monoclinic Ca2TaMoO6 (P2_1/c, monoclinic)
functional: r2SCAN+U
calculated band-gap energy: 2.54 eV

TlI-type tin monosulfide
functional: r2SCAN+rVV10
V/N: 23.9 Å3/atom
measured: SnS (Pnma): volume = 24.19 Å³/atom (diffraction)

monoclinic TiV2O4 (C2/m, monoclinic)
functional: HSE06
V/N: 10.4 Å3/atom

orthorhombic rubidium pentafluoroantimonate (Cmcm, orthorhombic)
functional: r2SCAN
G: 13 GPa
modulus of elasticity: 34 GPa